{"compound": "FeTe2O5Br", "space_group": "P2_1/c", "method": "B3LYP", "Debye temperature [K]": 207}
{"compound": "spinel LiTi2O4", "space_group": "Fd-3m", "method": "r2SCAN", "cohesive energy [eV per atom]": 6.29}
{"compound": "MgS", "space_group": "F-43m", "system": "on the r2SCAN structure", "method": "G0W0 from PBE", "calculated least direct gap [eV]": 5.20}
{"compound": "B1 CeS", "method": "BLYP", "volume [Å³ per atom]": 25.1, "observed": "volume = 24.11 Å³/atom (diffraction)"}